Calculated properties

[DFT-r2SCAN] orthorhombic Zn₃Au₃Ag₂ (space group Immm): formation energy per atom = -0.15 eV atom⁻¹
[DFT-r2SCAN] monoclinic barium selenite (BaSeO₃) (space group P2₁/c): formation energy per atom = -2.02 eV atom⁻¹; vs experiment: BaSeO3 (P21/m): formation enthalpy = -1041 kJ/mol